| Compound | Space group | System | Functional | Remark | Result | experiment |
|---|---|---|---|---|---|---|
| rock-salt YSb | Fm-3m | - | RPBE | - | Poisson's ratio (Voigt–Reuss–Hill average) 0.252; polycrystalline longitudinal sound velocity 4.213 km s⁻¹; transverse sound velocity vt of the polycrystalline aggregate 2.424 km s⁻¹; Debye characteristic temperature from elastic data 256.2 K | - |
| zinc blende AlP | F-43m | - | GGA-PBE | - | Poisson's ratio (Voigt–Reuss–Hill average) 0.259; Vickers hardness HV from an empirical formula 7.132 GPa; polycrystalline longitudinal sound velocity 7.940 km s⁻¹; transverse sound velocity vt of the polycrystalline aggregate 4.527 km s⁻¹; Debye characteristic temperature from elastic data 544.0 K | microindentation hardness 5.5 GPa, Debye temperature 687 K (300 K) |
| galena (PbS) | Fm-3m | started as R3m | PET-MAD-S 1.6 (machine-learned potential) | - | Poisson's ratio (Voigt–Reuss–Hill average) 0.291; polycrystalline longitudinal sound velocity 3.545 km s⁻¹; transverse sound velocity vt of the polycrystalline aggregate 1.924 km s⁻¹; Debye characteristic temperature from elastic data 213.6 K | Poisson's ratio 0.27 (polycrystal, PECS sintered), longitudinal speed of sound 4080 m/s (cubic, 298 K), transverse speed of sound 1900 m/s (300 K, ultrasonic pulse-echo), Debye temperature 229 K (from elastic constants) |
| elpasolite BiNaCs2F6 | - | - | GGA-PBE | - | Poisson's ratio (Voigt–Reuss–Hill average) 0.278; polycrystalline longitudinal sound velocity 3.190 km s⁻¹; transverse sound velocity vt of the polycrystalline aggregate 1.769 km s⁻¹; Debye characteristic temperature from elastic data 214.8 K | - |
| cubic MgRh | Pm-3m | same cell size and shape as RhAl | r²SCAN | - | Poisson's ratio (Voigt–Reuss–Hill average) 0.310; polycrystalline longitudinal sound velocity 6.407 km s⁻¹; transverse sound velocity vt of the polycrystalline aggregate 3.364 km s⁻¹; Debye characteristic temperature from elastic data 473.9 K | - |
| α-Sn | Fd-3m | - | GGA-PBE | - | Poisson's ratio (Voigt–Reuss–Hill average) 0.266; Vickers hardness HV from an empirical formula 3.060 GPa; polycrystalline longitudinal sound velocity 3.433 km s⁻¹; transverse sound velocity vt of the polycrystalline aggregate 1.938 km s⁻¹; Debye characteristic temperature from elastic data 193.4 K | Debye temperature 210 K (gray); Sn (I41/amd): longitudinal speed of sound 3.3 km/s (isotropic), transverse speed of sound 1.67 km/s (293 K, isotropic solid); Sn (bct, I41/amd): Vickers hardness 5 kgf/mm² (annealed); Sn (beta (white tin), I41/amd): Poisson's ratio 0.33 |
| antifluorite ReK2Br6 | - | - | r²SCAN | not the ground state | Poisson's ratio (Voigt–Reuss–Hill average) 0.281; polycrystalline longitudinal sound velocity 2.448 km s⁻¹; transverse sound velocity vt of the polycrystalline aggregate 1.350 km s⁻¹; Debye characteristic temperature from elastic data 141.5 K | - |
| zinc-blende GaN | F-43m | - | r²SCAN | - | Poisson's ratio (Voigt–Reuss–Hill average) 0.260; Vickers hardness HV from an empirical formula 17.10 GPa; polycrystalline longitudinal sound velocity 7.576 km s⁻¹; transverse sound velocity vt of the polycrystalline aggregate 4.315 km s⁻¹; Debye characteristic temperature from elastic data 633.9 K | Knoop hardness 1830 kgf/mm² (zincblende); GaN (P63mc): Poisson's ratio 0.255 (isotropic average of measured elastic constants), longitudinal speed of sound 7.8 km/s (from the single-crystal elastic constants), transverse speed of sound 4.444 km/s (single crystal, average of measured single-crystal elastic constants), Debye temperature 600 K (298 K) |
| rock salt VN | Fm-3m | - | revPBE | - | Poisson's ratio (Voigt–Reuss–Hill average) 0.280; polycrystalline longitudinal sound velocity 9.159 km s⁻¹; transverse sound velocity vt of the polycrystalline aggregate 5.066 km s⁻¹; Debye characteristic temperature from elastic data 812.7 K | Debye temperature 527 K (NaCl type, 298 K, diffraction, X-ray Debye-Waller factors); VN (Fm-3m): Poisson's ratio 0.256 (film, VRH average of measured elastic constants) |
| Cd3ZnS4 | P-43m | on the lattice of Cd3ZnSe4 | LDA | - | Poisson's ratio (Voigt–Reuss–Hill average) 0.241; polycrystalline longitudinal sound velocity 4.013 km s⁻¹; transverse sound velocity vt of the polycrystalline aggregate 2.345 km s⁻¹; Debye characteristic temperature from elastic data 261.2 K | - |
| rock salt InN | Fm-3m | - | GGA-PBE | - | Poisson's ratio (Voigt–Reuss–Hill average) 0.250; polycrystalline longitudinal sound velocity 5.873 km s⁻¹; transverse sound velocity vt of the polycrystalline aggregate 3.392 km s⁻¹; Debye characteristic temperature from elastic data 473.6 K | InN (P63mc): Debye temperature 660 K (298 K) |
| cubic Cu2Na | Fd-3m | same cell size and shape as NaPt2 | GGA-PBEsol | - | Poisson's ratio (Voigt–Reuss–Hill average) 0.197; polycrystalline longitudinal sound velocity 3.671 km s⁻¹; transverse sound velocity vt of the polycrystalline aggregate 2.254 km s⁻¹; Debye characteristic temperature from elastic data 285.7 K | - |
| BaPbTi2O6 | Fm-3m | - | GGA-PBE | - | Poisson's ratio (Voigt–Reuss–Hill average) 0.254; polycrystalline longitudinal sound velocity 6.551 km s⁻¹; transverse sound velocity vt of the polycrystalline aggregate 3.763 km s⁻¹; Debye characteristic temperature from elastic data 531.8 K | - |
| 3C-SiC | F-43m | - | GGA-PBE | - | Poisson's ratio (Voigt–Reuss–Hill average) 0.163; Vickers hardness HV from an empirical formula 27.90 GPa; polycrystalline longitudinal sound velocity 12.07 km s⁻¹; transverse sound velocity vt of the polycrystalline aggregate 7.658 km s⁻¹; Debye characteristic temperature from elastic data 1143 K | Poisson's ratio 0.21 (beta, polycrystal, 298 K, CVD), microindentation hardness 2500 kgf/mm² (β, cubic), longitudinal speed of sound 11.2 km/s (cubic), Debye temperature 1200 K (3C); SiC (phase not stated): transverse speed of sound 7.49 km/s |
| skutterudite IrP3 | Im-3 | - | r²SCAN | - | Poisson's ratio (Voigt–Reuss–Hill average) 0.218; polycrystalline longitudinal sound velocity 6.969 km s⁻¹; transverse sound velocity vt of the polycrystalline aggregate 4.187 km s⁻¹; Debye characteristic temperature from elastic data 544.2 K | - |
| rock-salt RbF | Fm-3m | - | r²SCAN | - | Poisson's ratio (Voigt–Reuss–Hill average) 0.298; polycrystalline longitudinal sound velocity 3.557 km s⁻¹; transverse sound velocity vt of the polycrystalline aggregate 1.909 km s⁻¹; Debye characteristic temperature from elastic data 225.2 K | Poisson's ratio 0.276 (298.15 K), longitudinal speed of sound 3.416 km/s (rock salt, 295 K, Hill average of single-crystal constants, ultrasonic pulse), transverse speed of sound 1.828 km/s (rock salt, 295 K, Hill average of single-crystal constants, ultrasonic pulse), Debye temperature 215.1 K (rock salt, single crystal, 295 K, from elastic constants, Hill average of room-temperature elastic constants, ultrasonic pulse) |
| Zr3VC4 | Pm-3m | - | r²SCAN | - | Poisson's ratio (Voigt–Reuss–Hill average) 0.204; polycrystalline longitudinal sound velocity 8.601 km s⁻¹; transverse sound velocity vt of the polycrystalline aggregate 5.244 km s⁻¹; Debye characteristic temperature from elastic data 750.1 K | - |
| cubic S | Pm-3m | - | PBE+D3(BJ) | - | Poisson's ratio (Voigt–Reuss–Hill average) 0.403; polycrystalline longitudinal sound velocity 6.063 km s⁻¹; transverse sound velocity vt of the polycrystalline aggregate 2.449 km s⁻¹; Debye characteristic temperature from elastic data 324.6 K | S (Fddd): Debye temperature 188 K (with the velocities taken at room temperature, from ultrasonic velocities, on a single crystal); S (amorphous, glassy): Poisson's ratio 0.379 (273 K) |
| Cu3Au-type InPt3 | - | - | BLYP | - | Poisson's ratio (Voigt–Reuss–Hill average) 0.372; polycrystalline longitudinal sound velocity 3.741 km s⁻¹; transverse sound velocity vt of the polycrystalline aggregate 1.688 km s⁻¹; Debye characteristic temperature from elastic data 217.4 K | Debye temperature 272 K (Cu3Au type, calorimetric, extrapolated to 0 K) |
| cubic BaSnO3 | Pm-3m | - | GGA-PBE | - | Poisson's ratio (Voigt–Reuss–Hill average) 0.232; polycrystalline longitudinal sound velocity 6.075 km s⁻¹; transverse sound velocity vt of the polycrystalline aggregate 3.590 km s⁻¹; Debye characteristic temperature from elastic data 484.3 K | Poisson's ratio 0.221 (polycrystal, 95% dense, ultrasonic pulse-echo), longitudinal speed of sound 6373 m/s (ceramic, 95% dense, ultrasonic pulse-echo), transverse speed of sound 3333 m/s (cubic perovskite), Debye temperature 522 K (cubic, ceramic, from elastic constants, about 95% dense, ultrasonic pulse-echo) |
| zinc blende ZnS | - | - | GGA-PBE | - | Poisson's ratio (Voigt–Reuss–Hill average) 0.298; polycrystalline longitudinal sound velocity 5.344 km s⁻¹; transverse sound velocity vt of the polycrystalline aggregate 2.869 km s⁻¹; Debye characteristic temperature from elastic data 350.0 K | Poisson's ratio 0.32 (β), longitudinal speed of sound 5.36 km/s (sphalerite), transverse speed of sound 2.776 km/s (295 K, Voigt-Reuss-Hill average of measured elastic constants), Debye temperature 315 K (zincblende) |
| B1 MgS | - | - | GGA-PBEsol | - | Poisson's ratio (Voigt–Reuss–Hill average) 0.216; polycrystalline longitudinal sound velocity 7.519 km s⁻¹; transverse sound velocity vt of the polycrystalline aggregate 4.525 km s⁻¹; Debye characteristic temperature from elastic data 575.0 K | - |
| ZnAl2O4 spinel | Fd-3m | - | GGA-PBE | - | Poisson's ratio (Voigt–Reuss–Hill average) 0.276; polycrystalline longitudinal sound velocity 8.492 km s⁻¹; transverse sound velocity vt of the polycrystalline aggregate 4.725 km s⁻¹; Debye characteristic temperature from elastic data 732.9 K | - |
| cubic HgLu | Pm-3m | same cell size and shape as LuAu | vdW-DF-cx | - | Poisson's ratio (Voigt–Reuss–Hill average) 0.352; polycrystalline longitudinal sound velocity 3.609 km s⁻¹; transverse sound velocity vt of the polycrystalline aggregate 1.726 km s⁻¹; Debye characteristic temperature from elastic data 209.3 K | - |
| NiZrF6 | Fm-3m | - | GGA-PBE | - | Poisson's ratio (Voigt–Reuss–Hill average) 0.316; polycrystalline longitudinal sound velocity 6.232 km s⁻¹; transverse sound velocity vt of the polycrystalline aggregate 3.233 km s⁻¹; Debye characteristic temperature from elastic data 423.5 K | - |
| cubic TiCaO3 | Pm-3m | - | GGA-PBE | - | Poisson's ratio (Voigt–Reuss–Hill average) 0.254; polycrystalline longitudinal sound velocity 9.043 km s⁻¹; transverse sound velocity vt of the polycrystalline aggregate 5.192 km s⁻¹; Debye characteristic temperature from elastic data 756.0 K | TiCaO3 (Pnma): Debye temperature 750 K; TiCaO3 (orthorhombic, Pnma): longitudinal speed of sound 8.84 km/s (polycrystal); TiCaO3 (perovskite, Pnma): Poisson's ratio 0.25, transverse speed of sound 5.07 km/s (isotropic aggregate) |
| Ge | - | - | GGA-PBE | - | Poisson's ratio (Voigt–Reuss–Hill average) 0.204; Vickers hardness HV from an empirical formula 6.666 GPa; polycrystalline longitudinal sound velocity 4.861 km s⁻¹; transverse sound velocity vt of the polycrystalline aggregate 2.964 km s⁻¹; Debye characteristic temperature from elastic data 337.9 K | Poisson's ratio 0.207 (isotropic average of measured elastic constants), microindentation hardness 800 kgf/mm² (single crystal), longitudinal speed of sound 5.18 km/s (293 K), transverse speed of sound 3.26 km/s, Debye temperature 360 K (diamond, mean value) |
| B2 NiAl | Pm-3m | - | GGA-PBEsol | - | Poisson's ratio (Voigt–Reuss–Hill average) 0.305; polycrystalline longitudinal sound velocity 6.792 km s⁻¹; transverse sound velocity vt of the polycrystalline aggregate 3.597 km s⁻¹; Debye characteristic temperature from elastic data 526.2 K | Poisson's ratio 0.31 (CsCl type (B2)) |
| cubic GaCd3N | Pm-3m | - | GGA-PBEsol | - | Poisson's ratio (Voigt–Reuss–Hill average) 0.410; polycrystalline longitudinal sound velocity 3.542 km s⁻¹; transverse sound velocity vt of the polycrystalline aggregate 1.386 km s⁻¹; Debye characteristic temperature from elastic data 176.0 K | - |
| cubic GeSnO3 | Pm-3m | - | vdW-DF-cx | - | Poisson's ratio (Voigt–Reuss–Hill average) 0.299; polycrystalline longitudinal sound velocity 6.630 km s⁻¹; transverse sound velocity vt of the polycrystalline aggregate 3.553 km s⁻¹; Debye characteristic temperature from elastic data 502.7 K | - |
| cubic Al4HgMgO8 | F-43m | - | GGA-PBEsol | - | Poisson's ratio (Voigt–Reuss–Hill average) 0.328; polycrystalline longitudinal sound velocity 7.282 km s⁻¹; transverse sound velocity vt of the polycrystalline aggregate 3.686 km s⁻¹; Debye characteristic temperature from elastic data 566.6 K | - |
| BN | F-43m | - | LDA | - | Poisson's ratio (Voigt–Reuss–Hill average) 0.117; Vickers hardness HV from an empirical formula 61.19 GPa; polycrystalline longitudinal sound velocity 16.15 km s⁻¹; transverse sound velocity vt of the polycrystalline aggregate 10.63 km s⁻¹; Debye characteristic temperature from elastic data 1935 K | Poisson's ratio 0.15 (cubic), Knoop hardness 45 GPa (cubic), longitudinal speed of sound 16365 m/s (cubic, polycrystal, sintered single-phase compact), transverse speed of sound 11200 m/s (zinc blende, orientational average, inelastic X-ray scattering), Debye temperature 1700 K (zincblende) |